Simulation summary

YNi2Ge (P6_3/mmc) by DFT (LDA) -> N(E) within ~0.2 eV of EF 0.654 states/eV per atom
Mn3Pt (Pm-3m), +3% biaxial strain in the (110) plane by hybrid DFT (HSE06) -> N(E) within ~0.2 eV of EF 0.384 states/eV per atom, spin polarization near the Fermi level -37.10 %, largest atomic spin magnetic moment 3.928 μB [measured: Mn3Pt (Pm-3m): ordered moment 3 μB (for Mn, give or take 0.3, at 77 K, by neutron diffraction, on a powder)]
TaVWRu (P4mm) by rev-vdW-DF2 -> N(E) within ~0.2 eV of EF 0.519 states/eV per atom, average electron speed at the Fermi level 3.237 10⁵ m/s
CuTiSn (P6_3mc) by hybrid DFT (HSE06) -> N(E) within ~0.2 eV of EF 0.373 states/eV per atom
WPt2Ni (I4/mmm), in the unit cell of WRu2Ni by DFT (PBEsol) -> N(E) within ~0.2 eV of EF 0.612 states/eV per atom, average electron speed at the Fermi level 3.704 10⁵ m/s, largest atomic spin magnetic moment 0.000 μB
TiCr5 (C2/m), -1.6% biaxial strain in the (010) plane by LDA (VWN) -> N(E) within ~0.2 eV of EF 0.661 states/eV per atom
MnCo2Al4 (R-3m) by DFT (LDA) (remark: not the ground state) -> N(E) within ~0.2 eV of EF 0.453 states/eV per atom, spin polarization near the Fermi level -15.50 %, largest atomic spin magnetic moment 2.566 μB
SnSiP2 (I-42d) by DFT (LDA) -> N(E) within ~0.2 eV of EF 0.139 states/eV per atom